Relaxed structures from a DFT study of C on La's site in La2O3 (Ia-3)

They can include metastable forms and reference structures, such as a clean host or a free molecule. Learned potentials proposed many of the starting structures, and made any amorphous part.

A periodic cell (CLa31O48, net moment 1 μB), relaxed in HSE06 with forces of up to 0.39 eV/Å left:
80
Lattice="0 0 -11.3787 0 11.3787 0 11.3787 0 0" pbc="T T T"
La 5.703 5.691 -11.359
La 8.55 8.215 -11.37
O 7.29 4.241 -10.222
O 1.614 7.288 -10.191
O 9.916 9.948 -10.218
O 4.761 9.615 -10.123
O 1.103 4.25 -9.956
O 10.155 1.645 -9.944
O 6.919 7.238 -9.914
O 7.121 1.156 -9.807
O 4.198 4.414 -9.801
O 9.956 6.883 -9.795
O 1.789 1.303 -9.699
O 1.501 10.535 -9.229
C 1.638 0.37 -8.826
La 5.754 2.865 -8.806
La 11.367 8.489 -8.81
La 8.908 0.01 -8.551
La 2.527 5.699 -8.551
La 8.221 5.72 -8.544
La 0.005 2.918 -8.307
La 5.668 8.599 -8.181
O 1.51 0.7 -7.587
O 9.974 4.537 -7.312
O 4.228 6.795 -7.301
O 7.227 10.24 -7.312
O 6.929 4.127 -7.201
O 1.154 7.227 -7.153
O 10.227 9.775 -7.152
O 4.747 1.83 -7.012
O 9.912 1.468 -6.887
O 1.613 4.134 -6.923
O 7.291 7.15 -6.838
O 4.404 9.678 -6.502
La 5.713 0.017 -5.761
La 2.985 2.526 -5.714
La 8.567 3.165 -5.709
La 0.037 5.675 -5.685
La 5.712 5.675 -5.716
La 2.901 8.198 -5.679
La 8.539 8.851 -5.701
La 0 11.302 -5.641
O 7.364 1.479 -4.517
O 4.107 4.195 -4.541
O 9.849 7.153 -4.531
O 1.601 9.896 -4.489
O 1.192 1.574 -4.354
O 10.219 4.113 -4.259
O 4.574 7.2 -4.212
O 6.949 9.794 -4.215
O 4.265 1.174 -4.107
O 7.17 4.522 -4.125
O 1.474 6.826 -4.067
O 9.989 10.213 -4.116
La 0.049 8.533 -3.151
La 5.72 2.813 -3.144
La 2.584 0.02 -2.858
La 8.251 0.007 -2.877
La 8.871 5.704 -2.867
La 3.221 5.675 -2.847
La 0.026 2.869 -2.58
La 5.743 8.521 -2.572
O 4.292 10.174 -1.655
O 9.998 1.183 -1.588
O 1.493 4.52 -1.571
O 7.165 6.841 -1.571
O 6.958 1.559 -1.503
O 4.537 4.146 -1.471
O 10.21 7.308 -1.474
O 1.215 9.855 -1.361
O 1.583 1.53 -1.307
O 9.83 4.259 -1.201
O 4.111 7.167 -1.155
O 7.333 9.915 -1.189
La 0.049 0.149 -0.045
La 8.525 2.554 -0.03
La 2.773 3.182 -0.029
La 0.021 5.756 -0.044
La 3.001 8.869 -0.02
La 5.8 11.273 -0.023

A periodic cell (CLa31O48, charge +1), relaxed in DD-RSH-CAM with forces of up to 0.19 eV/Å left:
80
Lattice="0 0 -11.3787 0 11.3787 0 11.3787 0 0" pbc="T T T"
La 5.718 5.675 -11.364
La 8.558 8.199 -11.365
O 7.3 4.249 -10.212
O 1.615 7.289 -10.188
O 9.909 9.955 -10.22
O 4.762 9.615 -10.142
O 10.142 1.645 -9.956
O 1.101 4.261 -9.97
O 6.918 7.221 -9.926
O 7.066 1.18 -9.815
O 4.204 4.339 -9.802
O 9.954 6.899 -9.792
O 1.829 1.291 -9.731
O 1.475 10.563 -9.262
C 1.629 0.382 -8.864
La 11.369 8.502 -8.813
La 5.799 2.907 -8.736
La 8.908 0.007 -8.55
La 2.526 5.701 -8.537
La 8.225 5.741 -8.536
La 11.365 2.925 -8.305
La 5.663 8.6 -8.18
O 1.472 0.715 -7.647
O 9.976 4.54 -7.308
O 4.232 6.785 -7.3
O 7.219 10.245 -7.309
O 6.948 4.145 -7.185
O 1.16 7.222 -7.158
O 10.217 9.783 -7.158
O 4.758 1.839 -6.986
O 9.906 1.471 -6.899
O 1.607 4.137 -6.935
O 7.285 7.164 -6.843
O 4.425 9.655 -6.475
La 5.703 0.01 -5.753
La 2.99 2.544 -5.709
La 8.589 3.176 -5.699
La 0.041 5.676 -5.684
La 5.725 5.697 -5.706
La 2.902 8.186 -5.679
La 8.535 8.86 -5.705
La 11.376 11.304 -5.658
O 7.377 1.483 -4.503
O 4.117 4.204 -4.539
O 9.854 7.157 -4.534
O 1.587 9.885 -4.504
O 1.194 1.565 -4.358
O 10.232 4.113 -4.25
O 4.575 7.199 -4.197
O 6.961 9.791 -4.19
O 4.26 1.185 -4.099
O 7.18 4.526 -4.133
O 1.483 6.816 -4.059
O 9.985 10.225 -4.13
La 5.733 2.825 -3.185
La 0.042 8.528 -3.162
La 2.559 0.006 -2.898
La 8.248 0.013 -2.897
La 3.232 5.672 -2.854
La 8.879 5.704 -2.87
La 0.019 2.867 -2.582
La 5.738 8.509 -2.573
O 9.995 1.195 -1.598
O 7.157 6.842 -1.575
O 4.299 10.222 -1.632
O 6.89 1.548 -1.479
O 1.485 4.531 -1.543
O 10.2 7.306 -1.475
O 4.516 4.075 -1.444
O 1.22 9.856 -1.368
O 1.635 1.524 -1.302
O 9.827 4.258 -1.203
O 4.117 7.157 -1.162
O 7.332 9.919 -1.152
La 0.038 0.144 -0.059
La 5.86 11.202 -0.051
La 8.515 2.554 -0.029
La 2.693 3.252 -0.034
La 11.376 5.777 -0.038
La 3 8.853 -0.032

A periodic cell (CLa31O48, charge -1), relaxed in DD-RSH-CAM with forces of up to 0.27 eV/Å left:
80
Lattice="0 0 -11.3787 0 11.3787 0 11.3787 0 0" pbc="T T T"
La 0.011 0.155 -11.365
La 8.526 8.216 -11.368
La 5.684 5.714 -11.347
La 5.674 11.355 -11.324
O 4.392 1.711 -10.599
O 7.241 4.235 -10.234
O 1.571 7.263 -10.181
O 9.877 9.942 -10.193
O 4.729 9.519 -10.122
O 10.074 1.687 -9.947
O 1.111 4.176 -9.935
O 6.921 7.228 -9.908
O 7.164 1.127 -9.776
O 4.183 4.578 -9.795
O 9.938 6.857 -9.786
O 1.409 10.539 -9.27
C 1.313 0.391 -8.927
La 5.634 2.787 -8.903
La 11.323 8.472 -8.804
La 8.874 0.009 -8.54
La 2.491 5.693 -8.538
La 8.172 5.683 -8.536
La 11.359 2.861 -8.303
La 5.639 8.588 -8.167
O 1.383 0.682 -7.681
O 9.954 4.516 -7.302
O 4.191 6.8 -7.27
O 7.194 10.239 -7.289
O 6.92 4.152 -7.162
O 1.116 7.218 -7.139
O 10.191 9.747 -7.123
O 9.874 1.448 -6.869
O 4.729 1.851 -6.948
O 1.59 4.117 -6.904
O 7.263 7.151 -6.833
O 4.404 9.66 -6.458
La 5.684 0.022 -5.74
La 2.971 2.534 -5.681
La 8.534 3.17 -5.713
La 0.01 5.656 -5.679
La 5.699 5.668 -5.719
La 2.881 8.184 -5.666
La 8.5 8.852 -5.683
La 11.344 11.291 -5.638
O 7.336 1.48 -4.499
O 4.085 4.2 -4.537
O 9.819 7.141 -4.518
O 1.564 9.889 -4.477
O 1.162 1.555 -4.332
O 10.201 4.107 -4.24
O 4.551 7.21 -4.196
O 6.923 9.801 -4.192
O 4.227 1.178 -4.061
O 7.157 4.523 -4.117
O 1.452 6.83 -4.073
O 9.961 10.203 -4.11
La 5.72 2.825 -3.163
La 0.018 8.517 -3.145
La 8.859 5.697 -2.853
La 2.513 0 -2.843
La 8.209 0.001 -2.834
La 3.208 5.684 -2.841
La 0.008 2.867 -2.542
La 5.72 8.552 -2.531
O 9.966 1.189 -1.566
O 1.444 4.551 -1.616
O 7.154 6.859 -1.573
O 4.221 10.196 -1.636
O 6.901 1.565 -1.504
O 4.55 4.164 -1.491
O 10.2 7.28 -1.46
O 1.168 9.847 -1.356
O 1.573 1.504 -1.235
O 9.807 4.253 -1.188
O 4.077 7.18 -1.159
O 7.323 9.897 -1.189
La 8.472 2.544 -0.019
La 2.867 3.181 -0.009
La 0.007 5.715 -0.028
La 2.961 8.851 -0.01

A periodic cell (CLa31O48, net moment 1 μB), relaxed in DD-RSH-CAM with forces of up to 0.15 eV/Å left:
80
Lattice="0 0 -11.3787 0 11.3787 0 11.3787 0 0" pbc="T T T"
La 5.709 5.685 -11.364
La 8.556 8.208 -11.372
O 7.293 4.242 -10.219
O 1.616 7.29 -10.189
O 9.905 9.948 -10.211
O 4.775 9.59 -10.14
O 1.103 4.255 -9.955
O 10.138 1.646 -9.944
O 6.929 7.227 -9.921
O 7.115 1.158 -9.807
O 4.203 4.411 -9.799
O 9.96 6.882 -9.797
O 1.728 1.302 -9.7
O 1.453 10.56 -9.237
C 1.587 0.382 -8.839
La 5.766 2.874 -8.794
La 11.362 8.49 -8.817
La 8.913 0.01 -8.545
La 2.524 5.699 -8.546
La 8.216 5.726 -8.545
La 11.37 2.924 -8.304
La 5.667 8.594 -8.18
O 1.463 0.706 -7.614
O 9.972 4.545 -7.308
O 4.229 6.787 -7.293
O 7.225 10.238 -7.308
O 6.938 4.138 -7.196
O 1.154 7.226 -7.154
O 10.224 9.773 -7.148
O 4.762 1.843 -6.993
O 9.909 1.468 -6.882
O 1.608 4.136 -6.924
O 7.288 7.154 -6.84
O 4.425 9.659 -6.48
La 5.711 0.015 -5.756
La 2.996 2.538 -5.708
La 8.572 3.172 -5.702
La 0.037 5.677 -5.683
La 5.72 5.68 -5.708
La 2.908 8.189 -5.675
La 8.537 8.854 -5.7
La 0.007 11.302 -5.638
O 7.366 1.481 -4.512
O 4.114 4.196 -4.54
O 9.851 7.152 -4.529
O 1.603 9.894 -4.486
O 1.202 1.571 -4.357
O 10.221 4.118 -4.258
O 4.577 7.196 -4.21
O 6.96 9.794 -4.213
O 4.265 1.181 -4.102
O 7.175 4.52 -4.125
O 1.477 6.827 -4.068
O 9.995 10.212 -4.125
La 0.052 8.529 -3.157
La 5.725 2.809 -3.143
La 2.58 0.022 -2.854
La 8.249 0.007 -2.883
La 8.879 5.701 -2.865
La 3.233 5.674 -2.85
La 0.026 2.871 -2.578
La 5.752 8.518 -2.573
O 4.3 10.159 -1.666
O 9.998 1.191 -1.592
O 1.493 4.523 -1.572
O 7.171 6.839 -1.57
O 6.969 1.552 -1.504
O 4.535 4.151 -1.473
O 10.211 7.303 -1.475
O 1.224 9.86 -1.359
O 1.573 1.534 -1.307
O 9.835 4.26 -1.201
O 4.118 7.16 -1.161
O 7.343 9.909 -1.198
La 0.039 0.152 -0.052
La 8.523 2.548 -0.027
La 2.761 3.198 -0.033
La 0.023 5.757 -0.044
La 3.014 8.857 -0.036
La 5.819 11.25 -0.025
